Calculated properties

crystal, symmetry, system, method, calculated min. direct gap [eV], experiment
Al3N2P, Imm2, +1.6% biaxial strain in the (001) plane, revM06, 2.173, -
Mg5ZnO6, R32, -, mBJ, 4.819, -
trigonal Li2CaSe2, P-3m1, -, HSE06, 4.352, -
rhombohedral KBr2, R-3m, -, optPBE-vdW, 1.667, -
2H-WS2, P63/mmc, +2.4% shear strain between [0001] and [11-20], LDA, 1.746, "WS2 (P63/mmc): smallest direct gap 1.97 eV (roughly, as the A exciton's energy, at an unstated temperature, by spectroscopic ellipsometry, on exfoliated multilayer flakes)"
BaMgSnSe4, P4/nbm, on the lattice of BaMgTiSe4, HSE06, 2.604, -
chalcopyrite AgGaSe2, I-42d, at 6 GPa, WC, 0.389, "AgGaSe2 (chalcopyrite, I-42d) at ambient pressure: band gap 1.8 eV (298 K)"
monoclinic Al5P2As3, C2, -, M06-SX, 2.590, -